Compound  Symmetry  experimental value  Theory  Computed VBM–CBM gap [eV]
GaInN2  R-3m  In0.5Ga0.5N (alloy, wurtzite, P63mc): band gap 1.75 eV (film, 295 K, optical absorption)  HSE06@PBE  1.5